Calculated properties

When Sc5GeTe4 (I4/m) is calculated with the bands' velocities (r2SCAN, with PBEsol's spin-orbit correction), the plasma frequency (r2SCAN, with any SOC correction) is 3.31 eV.

When monoclinic HgIn4Te3 (P2/c, #13) is calculated with HSEsol, the calculated energy gap is 0.0 eV.

When tetragonal Sc2FeAl4Si2 (I4/mmm, #139) is calculated with r2SCAN, for the best-conducting or the mean polarisation (remark: above a zero of ε1 at 0.72 eV that is too damped to count), the energy of the lowest-lying plasmon mode for the most conducting or the mean polarization is 16.50 eV.

When tetragonal Nb5S4 (I4/m, #87) is calculated with DFT-r2SCAN, the average volume per atom is 17 Å^3/atom.

We ran DFT-r2SCAN on the (0001) surface of CaSiTeO6 (P312) and found that its ionization potential (IP) is 4.8 eV.

We ran AMSET without the carriers' screening of phonons (r2SCAN's bands fitted to HSE06's, with spin-orbit coupling) on tetragonal TlLaTe4 (P4/nbm, #125) and found that its AMSET-calculated hole mobility μ_h at 600 K is 23 cm² V⁻¹ s⁻¹, its p-type PF_max (AMSET, 600 K) is 8.7 μW/(cm K²), its Seebeck coefficient calculated with AMSET at 600 K and a hole concentration of 10¹⁹ cm⁻³ is 349 uV/K, its dimensionless figure of merit at 600 K, optimized over hole concentration, for an assumed phonon thermal conductivity is 0.40, its AMSET hole mobility along the second-best axis at 600 K is 34 cm² V⁻¹ s⁻¹ and its hole POP scattering rate at 600 K (undoped crystal) is 161.3 per ps.

We ran DFT-r2SCAN on orthorhombic DyTiSbO6 (Pna21, #33) and found that its formation energy is -2.9 eV per atom.

When tetragonal TiW7 (P4/mmm, #123) is calculated with Ziman's formula (on r2SCAN's electron-phonon coupling, with PBEsol's spin-orbit correction), the temperature coefficient of the phonon-limited resistivity at room temperature (r2SCAN, with any spin-orbit correction) is 0.377 % per K.

When rammelsbergite (nickel diarsenide) is calculated with DFT-r2SCAN, the ρ is 7.10 g/cm3, the energy relative to competing phases is -55 meV per atom, the cohesive energy per atom is 3.74 eV per atom and the electronic DOS g(E_F) is 0.39 per eV per atom. Experiment gives NiAs2 (Pnnm) a density of 7.088 g/cm³ (marcasite, 298 K).

We ran r2SCAN+U on Mg30ZnMnO32 (P4/mmm) and found that its formation energy is -3.0 eV per atom.

When Magnéli phase V5O9 is calculated with r2SCANh, the average volume per atom is 10 Å^3/atom. In the lab, it shows a volume of 10.00 Å³/atom (diffraction).

We ran DFT-HSE06 on Li2MgCdP2 (I-42d) and found that its calculated direct band gap is 2.07 eV and its calculated band gap including spin-orbit coupling is 2.06 eV.

When rhombohedral lithium niobate (R3c, #161) is calculated with a fit to the RPA's screening (on r2SCAN's bands), the inverse screening length is 1.40 Å⁻¹.

We ran DFT-r2SCAN on L21 HoCu2In and found that its bulk modulus K is 98 GPa.

When tetragonal KNaGdTaO5 (P4/nmm, #129) is calculated with Meep, on r2SCAN with the gap of HSE06, the wire-grid extinction ratio (ER) at λ = 248 nm is 0.2 dB and the transmittance of the wire-grid polariser at a wavelength of 248 nm is 99 %.

When β-silicon nitride (P63/m, #176) is calculated with DFT-r2SCAN, the average volume per atom is 10 Å^3/atom. Experiment gives it a volume of 10.42 Å³/atom (diffraction).

When BaCaPb (Pnma) is calculated with DFT-HSE06, the calculated energy gap is 0.6 eV.

We ran DFT-r2SCAN on monoclinic Al4GeO8 (C2/m, #12) and found that its calculated energy gap is 4.8 eV.

When zinc-blende cadmium selenide (F-43m, #216) is calculated with Boltzmann equation in r2SCAN+rVV10, the coherence fraction κ_C/(κ_P + κ_C) at room temperature from r2SCAN BTE calculations is 2.00 %, the κ_ph anisotropy ratio (max/min, 300 K, r2SCAN-BTE) is 1.00, the smallest eigenvalue of the κ_L tensor at room temperature (r2SCAN-BTE) is 7.07 W/mK, the mean relative phonon linewidth at room temperature (BTE, r2SCAN) is 2.60 % and the direction-averaged lattice thermal conductivity κ_L at room temperature from dispersion-corrected r2SCAN is 7.07 W/mK. Experiment gives CdSe (wurtzite, P63mc) a thermal conductivity of 0.09 W/(cm K) (300 K).

We ran r2SCAN, Reuss's bound at 300 K on monoclinic Ca3MoO6 (P21/c, #14) and found that its r2SCAN-calculated K_Reuss at room temperature is 123.4 GPa.

When hexagonal cadmium sulfide (CdS) (P6222, #180) is calculated with HSE06+D3, the calculated direct band gap is 2.12 eV, the ρ is 5.55 g/cm3 and the energy relative to competing phases is 72 meV per atom. Measurements on CdS (phase not stated) find a density of 4.82 g/cm³ (single crystal, hexagonal, class 6mm). Measurements on CdS (wurtzite, P63mc) find a band gap of 2.5 eV (bulk).

When hexagonal Ca2PtGe3 (P6/mmm, #191) (spin-orbit: if heavy) is calculated with the bands' velocities (r2SCAN, with PBEsol's spin-orbit correction), the plasma frequency (r2SCAN, with any SOC correction) is 2.97 eV.

When Ruddlesden-Popper Ba3Zr2S7 (I4/mmm, #139) is calculated with DFT-r2SCAN, the formation energy is -2.2 eV per atom.

We ran r2SCAN+rVV10 on trigonal Ho2O2(CN2) (P-3m1, #164) and found that its formation energy is -2.5 eV per atom.

We ran DFT-r2SCAN on the (30-31) face of hexagonal Li2BaPb3 (P6/mmm, #191) and found that its specific surface energy is 0.5 J/m^2.

We ran r2SCAN+rVV10 on rhombohedral ordered CdTe0.5Se0.5 (R3m, #160) and found that its maximum directional lattice thermal conductivity at room temperature from the Boltzmann transport equation with r2SCAN is 3.44 W/mK.

We ran r2SCAN+U on CrO(OH) (Pmn21) and found that its MFP above which phonons contribute half of κ_L at room temperature from the Boltzmann transport equation with r²SCAN+U is 85.0 nm, its Γ_4ph/Γ_total of heat-carrying phonons at room temperature (r2SCAN+U, BTE) is 4.2 % and its ratio of polycrystalline (50 nm grains) to single-crystal lattice thermal conductivity at room temperature in r2SCAN+U is 37.8 %.

When tetragonal MnRhZn6 (P4/mmm, #123) is calculated with DFT-r2SCAN, the bulk modulus K is 121 GPa.

When the (102) face of tetragonal LiZn2AlSe4 (I-42m, #121) is calculated with DFT-r2SCAN, the ionization potential (IP) is 6.0 eV.

When orthorhombic BaAg2SnS4 (I222, #23) is calculated with perturbation theory (r2SCAN), the ε_inf specified in the AMSET settings is 6.1.

We ran r2SCAN+rVV10 on triclinic CsSbAsS4 (P-1, #2) (remark: without LO-TO splitting) and found that its highest-frequency Γ mode without LO–TO splitting is 465 cm⁻¹.

We ran phonons alone in r2SCAN, at 300 K on D019 yttrium trialuminide (P63/mmc, #194) and found that its electronic mean free path ℓ at room temperature is 12.3 nm and its resistivity due to electron-phonon scattering at room temperature is 15.31 uOhm cm.